PBEsol0 gives YScAl₄N₆ in Cm a theoretical largest spacing between adjacent energy levels near the Fermi level of 4.528 eV and a theoretical electronic gap between occupied and empty levels of 4.528 eV. GLLB-SC gives a sheet of HfPt2Se6 in C2/m (1 layer) a theoretical min. direct gap of 1.451 eV. DFT (PBE) gives a two-dimensional crystal of InGaS₂ a ΔH_f of -0.59 eV atom⁻¹. rev-vdW-DF2 gives Al₃Nb₃N₈ in Pm a conduction-band effective mass of 1.03 m_e. optB86b-vdW gives the (112̄0) InGaNAs surface in P3m1 (5.6 Å slab) (remark: doubtful: it includes the strain energy of another functional's geometry) a surface energy γ of 0.78 J m⁻². DFT (PBE) gives the (112̄0) InGaAsSb surface in R3m (6.6 Å slab) a conduction band minimum below the vacuum level of 4.40 eV. DFT (PBEsol) predicts that a Si_Ga center (site 1 of 2) in Ga₂AlP₃ in P3m1 (sublattice concentration 1/8) has an a-axis lattice constant of 3.855 Å, a lattice constant c of 9.332 Å, a mean dopant–neighbour distance over the 4 closest atoms of 2.286 Å and a change in average atomic volume of -1.028 %. DFT (LDA) gives HfTi₃Si₂Ge₂ in Fmmm a theoretical E_g of 0.00 eV. DFT (PBEsol) gives the (001) surface of pyrite-type PtP2 in Pa-3 (11.4 Å film) a valence band maximum below the vacuum level of 5.43 eV. AM05 gives zinc-blende gallium nitride in F4̄3m a theoretical min. direct gap of 1.808 eV. Measurements on GaN (F-43m) find a band gap of 3.3 eV (zincblende, 0 K, direct). Stillinger-Weber (force field) gives HgCdSe₂ in P3m1 a mean atomic volume of 27.9 Å^3/atom. DFT (r2SCAN) predicts that the (001) copper surface (19.6 Å slab) has a mean nearest-neighbor separation of 2.513 Å, a slab thickness between the outermost nuclei of 17.75 Å and a shortest interatomic distance of 2.489 Å. DFT (PBE) gives CsLaZnTe3 in Cmcm an a-axis lattice constant of 4.600 Å, a unit-cell edge length b of 17.27 Å and a lattice constant c of 12.24 Å. Measurements on it find a = 4.536, b = 16.62, c = 12.085 Å (153 K, diffraction, on the paper's own axes). DFT (PBE) predicts that the (101̄0) TiMoN₂ surface in P3̄m1 (9.8 Å slab) (remark: doubtful: it includes the strain energy of another functional's geometry) has a surface energy γ of 1.90 J m⁻². HSE06@PBE predicts that the (100) surface of LaSi2NbO8 in I-4m2 (10.4 Å film) has a conduction band minimum below the vacuum level of 3.84 eV. PET-OMAD-S+D3(BJ) (machine-learned potential) predicts that SnPtS4 in P2/m has a mean atomic volume of 18.5 Å^3/atom.